DFT results

hexagonal BaTiS3 (P6_3/mmc, no. 194), uniaxial strain ∥ [1-100]: +1% | PBE | volume: 24 A^3/atom [expt.: unstrained BaTiS3 (P63/mmc): volume = 22.92 Å³/atom (diffraction)]
ordered W0.25Mo0.75N (P-3m1, no. 164), +2% biaxial (0001) strain at constant perpendicular cell length | PET-OMAD-S (machine-learned potential) | E_strain: 17.99 meV atom⁻¹ | mean in-plane stress σ∥ (positive = tensile): 14.01 GPa
ordered Ta1.6Nb0.4C (C2/m, no. 12), uniaxial strain ∥ [100]: +1.5% | revPBE | electronic DOS in a window of about ±0.4 eV centered on the Fermi energy: 0.315 states/eV per atom
Ga1 O2 Rb1 (Fd-3m, no. 227), (001) biaxial strain, ε = -1% | LDA | E_strain: 0.414 meV atom⁻¹ | mean in-plane stress σ∥ (positive = tensile): -0.370 GPa
ordered PbS0.75Se0.25 (Imma, no. 74) | PBEsol | E − E(P4/mmm ordering): -0.714 meV atom⁻¹
Mo1 Re1 S4 (C2/m, no. 12) | r²SCAN+D3(BJ) | electronic DOS in a window of about ±0.4 eV centered on the Fermi energy: 0.410 states/eV per atom
Fe3 Mn3 Ni4 (P4/mmm, no. 123), uniaxial strain ∥ [110]: +3.6% | PBEsol (remark: doubtful) | volume: 11 A^3/atom
Si2GeO6 (C2), +2.4% biaxial strain in the (001) plane | GLLB-SC (remark: doubtful) | harmonic average of the effective mass of holes over crystal directions: 3.917 m0
Hf1 O9 Sn3 Zr2 (Cmmm, no. 65) | PBE | electron effective mass: 0.27 m0
F6 Hf1 Zn1 (Fm-3m, no. 225) | PBE | lattice parameter a: 8.134 angstrom | crystallographic density Dx: 4.416 g/cc | average distance from each atom to its closest neighbor: 2.022 angstrom | shortest Zn–neighbor distance in the first coordination shell: 2.049 angstrom | longest Zn–X distance (X = first-shell neighbor): 2.049 angstrom
Cd2 Hg1 S2 Se1 (Imm2, no. 44) | PBEsol | volume: 26 A^3/atom
Ge2 Hf1 Ta1 (P4/mmm, no. 123) | MACE-MPA-0 (machine-learned potential) | bulk modulus B: 132 GPa
2H-AlN, uniaxial strain ∥ [11-20]: -1.5% | r2SCAN | electron effective mass: 0.30 m0
Li2AuGa (F-43m), at 5 GPa | PBE | electronic DOS in a window of about ±0.2 eV centered on the Fermi energy: 0.288 states/eV per atom | average vF: 10.62 10⁵ m/s
S4 Sn1 Ti1 (P3m1, no. 156) | SevenNet-0+D3(BJ) (machine-learned potential) | heat of formation: -0.9 eV atom⁻¹
cubic ScN | PBE | volume: 11 A^3/atom [expt.: volume = 10.94 Å³/atom (diffraction)]